Simulation summary

CsMgAgS2 (Cmme, No. 67), -1.5% biaxial strain in the (010) plane | DFT-PBEsol | theoretical bandgap energy: 2.13 eV
La3FeNiAu2 (Cm, No. 8) | PET-OMat-S (machine-learned potential) (remark: not the ground state) | Hill-averaged shear modulus G_H: 17.85 GPa | VRH-averaged elastic modulus E: 48.95 GPa | maximum zone-centre phonon frequency ω_max of the modelled cell: 251.0 cm^-1 | mixing enthalpy with respect to C2/m La3Ni2Au2 and C2/m La3Fe2Au2: 22.71 meV/atom | Poisson's ratio from the Hill-averaged bulk and shear moduli: 0.371 | polycrystalline longitudinal elastic wave velocity v_l: 3.119 km/s
Pb2AsI (R3m, No. 160) | MS2 (remark: doubtful: it includes the strain energy of another functional's geometry) | formation energy from the elements: -0.26 eV atom⁻¹
InFeVBr6 (P312, No. 149) | PBEsol+SOC (remark: not the ground state) | theoretical bandgap energy: 0.00 eV
NbMoAgAl5 (Pmm2) | MACE-MPA-0 (machine-learned potential) | B_0: 156 GPa
Na2AgBi (Cmcm, No. 63) | DFT-r2SCAN (remark: without LO-TO splitting) | highest-frequency Γ mode without LO–TO splitting: 182 cm^-1
ordered Mg0.25Zn0.75Se0.75Te0.25 (Amm2, No. 38), +3% biaxial strain in the (001) plane, other dimensions held | DFT-PBEsol (remark: without LO-TO splitting) | highest-frequency Γ mode without LO–TO splitting: 256 cm^-1
Rb2TlNO4 (Imm2) | DFT (LDA) (remark: doubtful) | harmonic average of the effective mass of holes over crystal directions: 1.996 mₑ
ordered GaAlTe2.5Se0.5 (P1, No. 1) | DFT-HSE06 | formation energy from the elements: -0.55 eV atom⁻¹
TaNbCN (Pmm2) | DFT-PBEsol | N(E) within ~0.2 eV of E_F: 0.521 states/eV per atom | avg. Fermi velocity v_F: 3.835 10⁵ m/s | Hill-averaged shear modulus G_H: 195.1 GPa | VRH-averaged elastic modulus E: 486.4 GPa | polarization-averaged intraband plasma energy: 4.577 eV | direction-averaged resistivity scaling figure of merit (ρ_0λ): 10.21 10⁻¹⁶ Ω m²
AsPO2F6 (P-1, No. 2), at 8 GPa | vdW-DF3-opt1 | theoretical bandgap energy: 5.10 eV
In3Al2SbTe6 (C2/m, No. 12) | r2SCAN+SOC (remark: doubtful: it includes the strain energy of another functional's geometry) | formation energy from the elements: -0.28 eV atom⁻¹
Sc3CoPd2 (P4/mmm, No. 123) | DFT-PBEsol | B_0: 124 GPa
Mn2GeSe4 (Cmmm, No. 65) | optB86b-vdW+SOC (remark: not the ground state) | N(E) within ~0.2 eV of E_F: 0.395 states/eV per atom | highest spin magnetic moment among all atomic sites: 3.967 Bohr magnetons | maximum absolute local orbital moment: 0.026 Bohr magnetons
Ge4F4I3Br (Cm, No. 8) | rVV10 (remark: without LO-TO splitting) | highest-frequency Γ mode without LO–TO splitting: 425 cm^-1
Pd3CuSn2 (P4/mmm, No. 123) | DFT-PBEsol | N(E) within ~0.2 eV of E_F: 0.452 states/eV per atom | Hill-averaged shear modulus G_H: 17.22 GPa | VRH-averaged elastic modulus E: 49.67 GPa | C11: 146.6 GPa | C12: 141.6 GPa | C13: 131.8 GPa
ordered CsK0.5Rb0.5Te (P-4m2, No. 115) | B3PW91 | theoretical bandgap energy: 3.04 eV
RbTlO (R3m, No. 160) | DFT-PBEsol | theoretical minimum direct band gap: 1.546 eV
Hf2ZrSnSe8 (P3m1), +1.2% shear strain between [11-20] and [0001] | DFT (LDA) | theoretical bandgap energy: 0.24 eV
WRhPt (Imm2, No. 44) | DFT-HSE06 | formation energy from the elements: -0.37 eV atom⁻¹
Ti2MoAl5 (Pmm2, No. 25) | rev-vdW-DF2 | average volume per atom: 15.6 Å3/atom
Ti6Ga2BC (C2/m, No. 12) | DFT-PBEsol | N(E) within ~0.4 eV of E_F: 0.717 states/eV per atom | Hill-averaged shear modulus G_H: 100.0 GPa | VRH-averaged elastic modulus E: 244.7 GPa | maximum zone-centre phonon frequency ω_max of the modelled cell: 634.9 cm^-1 | mixing enthalpy with respect to Cmcm Ti3GaC and Cmcm Ti3GaB: 3.295 meV/atom | Poisson's ratio from the Hill-averaged bulk and shear moduli: 0.223
ordered TiS0.5Se0.5Te (P3m1, No. 156), -3.6% biaxial strain in the (0001) plane, other dimensions held | rVV10 | theoretical bandgap energy: 0.00 eV
YAu (P63/mmc, No. 194) | DFT-PBEsol | average volume per atom: 25.1 Å3/atom [expt.: YAu (Pm-3m): volume = 22.54 Å³/atom (diffraction)]
wurtzite BP (P63mc), +1.6% uniaxial strain along [11-20] | vdW-DF3-opt2 | average volume per atom: 11.8 Å3/atom [expt.: unstrained BP (F-43m): volume = 11.68 Å³/atom (diffraction)]
HgCu3S3Te (R3m, No. 160) | DFT-r2SCAN | N(E) within ~0.2 eV of E_F: 0.755 states/eV per atom
Mg7Ga (P-6m2, No. 187) | DFT-r2SCAN | N(E) within ~0.2 eV of E_F: 0.389 states/eV per atom
ZrAl (P4/mmm) | DFT-r2SCAN | intrinsic resistivity at 300 K: 19.1 uOhm cm [expt.: ZrAl (Cmcm): resistivity = 105 μΩ cm (293 K)]
Pd2Ag2Al (I4/mmm) | mBEEF | N(E) within ~0.2 eV of E_F: 0.250 states/eV per atom
YTaO4 (Cmc21) | DFT-r2SCAN | average volume per atom: 13.2 Å3/atom [expt.: YTaO4 (P2/c): volume = 12.21 Å³/atom (diffraction)]
HfCu3 (Pm-3m), on the lattice of VCu3 | DFT-HSE06 | theoretical bandgap energy: 0.00 eV
ordered In0.8Ga0.2As (Imm2, No. 44), -3% uniaxial strain along [100] | DFT-PBEsol | E_strained − E_unstrained: 6.205 meV/atom | σ_uniaxial (tensile > 0): -2.480 GPa